{"formula": "AlN", "sg": "#216", "case": "+1% isotropic strain within the (111) plane", "expt.": "AlN (F-43m): smallest direct gap = 5.93 eV (film, spectroscopic ellipsometry)", "xc": "vdW-DF-C09", "calculated minimum direct band gap [eV]": 3.950}
{"formula": "Sr2OBr2", "sg": "#65", "xc": "PBE", "remark": "without LO-TO splitting", "highest Γ-point phonon frequency [1/cm]": 380}
{"formula": "ScCu2InO4", "sg": "P-3m1", "xc": "LDA", "CBM effective mass [m_e]": 0.49}
{"formula": "B2 CoGa", "xc": "PBEsol", "magnetization M [μ_B/atom]": 0.00}
{"formula": "Hf2WRuN4", "sg": "#47", "xc": "LDA", "D(E) averaged from about 0.2 eV below to about 0.2 eV above E_F [states/eV per atom]": 0.560}
{"formula": "Na4MgTe2Cl2", "sg": "I4/mmm", "case": "-2.25% uniaxial strain along [110], other dimensions held", "xc": "PBEsol", "calculated energy gap [eV]": 0.66}
{"formula": "Mg2ZrTiO6", "sg": "#123", "xc": "rigid-ion Morse (force field)", "remark": "without LO-TO splitting", "highest Γ-point phonon frequency [1/cm]": 1056}
{"formula": "HfZr2NbO8", "sg": "#115", "xc": "AM05", "calculated energy gap [eV]": 0.00}
{"formula": "BAlAs2", "sg": "#115", "xc": "PET-MAD-S 1.6 (machine-learned potential)", "volume [Å³ per atom]": 18.2}
{"formula": "ordered Ga0.2Al0.8As", "sg": "#44", "case": "+1% axial strain in the [001] direction", "xc": "HSE06@PBE", "calculated energy gap [eV]": 1.99}
{"formula": "CuPt-ordered In0.5Ga0.5As", "sg": "#160", "xc": "PBE", "volume [Å³ per atom]": 26.7}
{"formula": "SnTi2S6", "sg": "#164", "xc": "PBE", "remark": "doubtful: the gap is so narrow that the bands may be crossed or inverted", "calculated minimum direct band gap [eV]": 0.441}
{"formula": "TiO2", "sg": "#227", "expt.": "TiO2 (rutile, P42/mnm): highest zone-centre phonon = 826 cm⁻¹ (B2g, highest Raman-active mode)", "xc": "PBEsol", "remark": "without LO-TO splitting", "highest Γ-point phonon frequency [1/cm]": 990}
{"formula": "MgZnPI", "case": "two-dimensional (2D) nanosheet, ε_yy = +3%, other strain components zero, y in-plane and ⊥ shortest lattice vector", "xc": "MACE-MPA-0+D3(BJ) (machine-learned potential)", "remark": "without LO-TO splitting", "highest Γ-point phonon frequency [1/cm]": 379}
{"formula": "ScInGa2O6", "sg": "#146", "xc": "PBEsol", "remark": "doubtful", "hole eff. mass (directional harmonic avg.) [m_e]": 1.849}
{"formula": "Li2Mn9O19", "sg": "#12", "xc": "r²SCAN", "maximum spin magnetic moment on a single atom [μ_B]": 3.030}
{"formula": "SnHfGe2", "sg": "#160", "xc": "vdW-DF2", "remark": "doubtful", "D(E) averaged from about 0.2 eV below to about 0.2 eV above E_F [states/eV per atom]": 0.133}
{"formula": "MnAl2Te4", "sg": "#121", "case": "+3.6% shear, axes [001] and [100]", "xc": "PBE", "magnetization M [μ_B/atom]": 0.00}
{"formula": "NiCu4", "sg": "#12", "case": "biaxially strained by +1% in the (100) plane, cell otherwise fixed", "xc": "r²SCAN", "D(E) averaged from about 0.2 eV below to about 0.2 eV above E_F [states/eV per atom]": 0.419}
{"formula": "SnGeSi2O8", "sg": "P1", "case": "+0.75% uniaxial strain along [001]", "xc": "rigid-ion Morse (force field)", "remark": "doubtful", "volume [Å³ per atom]": 20.2}
{"formula": "rock-salt CaTe", "sg": "Fm-3m", "case": "at 0.5 GPa", "xc": "SevenNet-0 (machine-learned potential)", "remark": "without LO-TO splitting", "highest Γ-point phonon frequency [1/cm]": 126}
{"formula": "B6N5P", "sg": "#146", "case": "biaxially strained by -3.6% in the (0001) plane, cell otherwise fixed", "xc": "GFN1-xTB (tight binding)", "CBM effective mass [m_e]": 0.62}
{"formula": "AlSbFe2O6", "sg": "#146", "xc": "r2SCAN0", "maximum spin magnetic moment on a single atom [μ_B]": 4.190}
{"formula": "ThCu2", "sg": "#191", "xc": "PET-OMat-S (machine-learned potential)", "minimum optical phonon frequency ω_min at the Γ point (imaginary modes negative) [1/cm]": 118.7}